Calculated properties

Q: What does PBE0 give for rock-salt NaF (Fm-3m)?
A: The calculated band-gap energy is 9.18 eV.
In the lab, it shows a band gap of 11.6 eV (NaCl structure).

Task: estimate the DFT (PBEsol) result for ScAlN2 (P3m1) (at 20 GPa).
Answer: ε(0) 31.0

Task: estimate the DFT (PBE) result for In2AlN3 (P-3m1) (at 2 GPa) (remark: without LO-TO splitting).
Answer: highest Γ-point phonon frequency 594 cm^-1

Q: What does DFT (r2SCAN) give for a sheet of TaTiMo2Se8?
A: The N(E) within ~0.2 eV of E_F is 0.445 states/eV per atom.

Task: estimate the SCC-DFTB (tight binding) result for R8 silicon (+1% biaxial strain in the (0001) plane) (remark: without LO-TO splitting).
Answer: highest Γ-point phonon frequency 476 cm^-1
As measured, unstrained Si (diamond cubic, Fd-3m) has a highest zone-centre phonon of 520 cm⁻¹ (single crystal, micro-Raman).

Task: estimate the PBEsol0 result for Y6ScInN8 (C2/m) (+2.4% uniaxial strain along [001]).
Answer: calculated band-gap energy 1.99 eV

Task: estimate the r2SCAN+rVV10 result for SiGe (Pmma) (-1.2% biaxial strain in the (100) plane).
Answer: E(ε) − E(0) 3.944 meV atom⁻¹ and average of the two in-plane principal stresses (tension taken as positive) -2.511 GPa

Task: estimate the PET-OMat-S (machine-learned potential) result for ScBi2FeO6 (R3) (remark: without LO-TO splitting).
Answer: highest Γ-point phonon frequency 633 cm^-1

Q: What does PET-OMAD-S (machine-learned potential) give for tetragonal lead titanate (P4mm) (remark: without LO-TO splitting)?
A: The highest Γ-point phonon frequency is 647 cm^-1.
When it is measured, the highest zone-centre phonon is 794 cm⁻¹ (tetragonal, single crystal, A1(LO3) mode, Raman).

Task: estimate the SevenNet-0 (machine-learned potential) result for CoNi2 (Fm-3m).
Answer: minimum optical phonon frequency ω_min at the Γ point (imaginary modes negative) 179.3 cm^-1

Task: estimate the DFT (PBE) result for TaNbTe5 (Pm) (at 8 GPa) (remark: doubtful).
Answer: N(E) within ~0.2 eV of E_F 0.616 states/eV per atom

Task: estimate the PBE+D3(BJ) result for MoReSe4 (Cm) (on the lattice of MoReTe4).
Answer: total magnetic moment per atom 0.05 Bohr magnetons per atom

Task: estimate the DFT (PBEsol) result for hafnium nitride (HfN) (Fm-3m) (on the lattice of TiN).
Answer: elastic constant C44 142.2 GPa, Poisson's ratio ν_H in the Hill approximation 0.314, polycrystalline longitudinal elastic wave velocity v_l 7.616 km/s, transverse sound velocity v_t of the polycrystalline aggregate 3.964 km/s and Debye temperature from elastic wave velocities 627.9 K
Experiment gives unstrained HfN (B1, Fm-3m) a Debye temperature of 421 K (calorimetric, computed per mole of metal atoms only, low-temperature specific heat). Experiment gives unstrained HfN (cubic, Fm-3m) a Poisson's ratio of 0.25.

Task: estimate the DFT (r2SCAN) result for ZrTi9Ge6 (Amm2) (at 9 GPa).
Answer: cell volume per atom 15.5 Å^3/atom

Q: What does DFT (r2SCAN) give for D03 triiron aluminide?
A: The cell volume per atom is 12.1 Å^3/atom.

Task: estimate the DFT (PBE) result for HfPdSi (Pnma) (remark: doubtful: it includes the strain energy of another functional's geometry).
Answer: formation energy per atom -0.94 eV/atom

Q: What does DFT (r2SCAN) give for fcc tantalum?
A: The volumetric mass density is 16.08 g cm⁻³, the nearest-neighbor distance averaged over all atoms is 2.978 angstrom, the cell length a is 4.212 angstrom and the mean distance d_avg of the 12 nearest atoms from the Ta site is 2.978 angstrom.
As measured, Ta (Im-3m) has a density of 16.67 g/cm³ (polycrystal, machined from rod).

Q: What does DFT (LDA) give for cadmium oxide (CdO) (P4/nmm) (on the lattice of SnO) (remark: without LO-TO splitting)?
A: The highest Γ-point phonon frequency is 574 cm^-1.
When unstrained CdO (rocksalt, Fm-3m) is measured, the highest zone-centre phonon is 262 cm⁻¹ (infrared measurements).

Q: What does DFT (PBEsol) give for hexagonal sodium bismuthide (P63/mmc) (remark: without LO-TO splitting)?
A: The highest Γ-point phonon frequency is 184 cm^-1.

Task: estimate the SevenNet-l3i5 (machine-learned potential) result for LaBiSc2O6 (P3m1).
Answer: formation energy per atom -2.77 eV/atom

Task: estimate the PBE+D4 result for zincblende aluminum phosphide (F-43m).
Answer: orientationally averaged electronic relative permittivity ε_r,∞ 8.142, isotropically averaged refractive index n(λ → ∞) 2.853 and Δn (n_e − n_o) 0.000
Measurements on it find an electronic permittivity of 7.54 and a refractive index of 3 (zincblende, 298 K).

Q: What does DFT (PBEsol) give for GeSi2O6 (C2) (+3% biaxial strain in the (001) plane)?
A: The average electron effective mass is 0.53 m_e.

Task: estimate the DFT (PBEsol) result for B2 PtAl (Pm-3m) (remark: without LO-TO splitting).
Answer: highest Γ-point phonon frequency 226 cm^-1

Q: What does PET-MAD-S 1.6 (machine-learned potential) give for Ga5AlP6 (P3m1)?
A: The cell volume per atom is 20.3 Å^3/atom.